Calculated properties

Crystal  Symmetry  System  Method  Remark  Result  experiment
L12 AlFe3  Pm-3m  -  EAM (force field)  -  lowest optical phonon at the zone centre (negative if imaginary) 153.0 cm⁻¹  -
Sn6S5Se  P-3m1  -  MACE-MPA-0 (machine-learned potential)  -  elastic constant C44 33.25 GPa; Poisson's ratio (Hill average) 0.336; longitudinal speed of sound in a polycrystal 4.010 km/s; transverse speed of sound in a polycrystal 1.994 km/s; elastic Debye temperature 226.1 K  -
MoP  P-6m2  +2.4% biaxial strain in the (0001) plane, other dimensions held  PET-OMat-S (machine-learned potential)  -  energy relative to the unstrained cell 20.93 meV/atom; mean in-plane stress, positive in tension 9.309 GPa  -
Ba2RuFeO6 (barium ruthenium iron oxide)  P-3m1  -  PBE+U  -  largest spin moment on one atom 4.240 μB  -
NaMnO2  P-1  -  PBE+U  -  net moment 0.00 μB per atom  -
cubic barium fluoride  -  -  DFT-PBE  -  density 4.720 g/cm³; mean distance to the nearest neighbour 2.716 Å; lattice constant a 6.272 Å; mean distance from the F site to its 4 nearest neighbours 2.716 Å  density 4.89 g/cm³ (printed as specific gravity), a = 6.2 Å (298 K)
CdSn5S6  Pm  +1.5% biaxial strain in the (010) plane, other dimensions held  DFT (r2SCAN)  -  mean electron mass 0.33 electron masses  -
LuInGa2O6  P-3m1  -  DFT-PBE  -  computed band gap 1.50 eV  -
Sn7S2Se5  R-3m  -  MACE-MPA-0 (machine-learned potential)  -  elastic constant C44 33.40 GPa  -
8H-zinc sulfide  -  -  DFT-PBEsol  -  computed smallest direct gap 2.102 eV  band gap 3.83 eV (8H)
Li2Fe2PAs  P4mm  -  MACE-MPA-0 (machine-learned potential)  -  volume 13.9 Å³ per atom  -
Ba2PbSnF8 (barium lead tin fluoride)  P4mm  -  PET-MAD-S 1.6+D3(BJ) (machine-learned potential)  -  elastic constant C44 19.16 GPa; Poisson's ratio (Hill average) 0.282  -
ordered NiGe0.5Si0.5  P21/m  -2% (001) biaxial strain  DFT-PBEsol  -  lattice constant a 5.134 Å; lattice constant b 3.305 Å; lattice constant c 11.53 Å; density 7.404 g/cm³; mean distance to the nearest neighbour 2.280 Å; shortest distance from Ni to its first shell of neighbours 2.253 Å  -
Ta3MnAl2B (tantalum manganese aluminum boride)  Fd-3m  -  DFT-PBE  -  largest spin moment on one atom 1.260 μB  -
ordered PbGe0.5Sn0.5  P3m1  3 GPa  DFT-PBE  -  density of states within about 0.2 eV of the Fermi level 0.383 states/eV per atom  -
HfTa2Nb2N5  I4mm  -  DFT-PBEsol  -  computed band gap 0.00 eV  -
Cu2HgSnSe4  I-4  -  PBEsol+D3(BJ)  -  energy of formation -0.14 eV per atom  -
ordered NiGe0.25Si0.75  Pm  -  DFT-PBE  -  mean distance from the Ni site to its 10 nearest neighbours 2.519 Å  -
RhPtAl2  P4/mmm  -2.25% biaxial strain in the (001) plane, other dimensions held  DFT-PBEsol  -  lowest optical phonon at the zone centre (negative if imaginary) 115.8 cm⁻¹  -
ZrWGe2 (zirconium tungsten germanide)  Immm  at the lattice parameters of ZrTaGe2  DFT-PBEsol  -  computed band gap 0.00 eV  -
FePTe3  C2/m  -  rev-vdW-DF2  -  mean distance from the Te site to its first shell of neighbours 2.553 Å  -
Ruddlesden-Popper Sr2ZrO4  -  -  DFT (r2SCAN)  -  hole mass (harmonic mean over directions) 1.516 m_e  -
ordered CdTe0.5S0.5  P4/mmm  -  DFT (r2SCAN)  -  shear modulus (Hill average) 30.43 GPa; Young's modulus (Hill average) 78.89 GPa; elastic constant C11 101.6 GPa; elastic constant C12 49.67 GPa; elastic constant C13 40.93 GPa; elastic constant C33 114.3 GPa  -
Ta2HfSi6 (tantalum hafnium silicide)  C222  -  LAK  -  density of states within about 0.2 eV of the Fermi level 0.190 states/eV per atom  -
Sc2In3GaN6 (scandium indium gallium nitride)  Cm  -2.4% (001) biaxial strain  DFT-PBEsol  -  hole mass (harmonic mean over directions) 0.824 m_e; mean in-plane stress, positive in tension -9.575 GPa  -
PtTe2  -  sheet, +2% biaxial strain in its plane  PET-OMAD-S (machine-learned potential)  without LO-TO splitting  top optical phonon 180 cm⁻¹  -
paraelectric lithium niobate  -  -  DFT-PBE  -  lattice constant a 5.223 Å; lattice constant c 13.79 Å; density 4.523 g/cm³; mean distance to the nearest neighbour 1.989 Å; shortest distance from Nb to another atom 1.996 Å  a = 5.138, c = 13.499 Å (diffraction); LiNbO3 (R3c): density 4.63 g/cm³ (single crystal)
copper diphosphide  P21/c  ε_[010] = +2.4%, uniaxial  DFT (r2SCAN)  doubtful  mean electronic relative permittivity 14.63; long-wavelength refractive index (mean over directions) 3.825  CuP2 (monoclinic, P21/c): electronic permittivity 10.5 (film, 300 K, spectroscopic ellipsometry)
AlGaN2  P3m1  -  HSEsol  -  computed smallest direct gap 3.988 eV  -
In3P2As  Imm2  ε_[100] = +4.5%, uniaxial  DFT-PBE  -  volume 28.0 Å³ per atom  -
ordered AgCl0.5Br0.5  P4/mmm  -  HSE06+D3(BJ)  -  computed smallest direct gap 1.523 eV  -
ordered In0.5Al0.5Sb  R3m  8 GPa  PET-OMat-S (machine-learned potential)  -  volume 28.9 Å³ per atom  -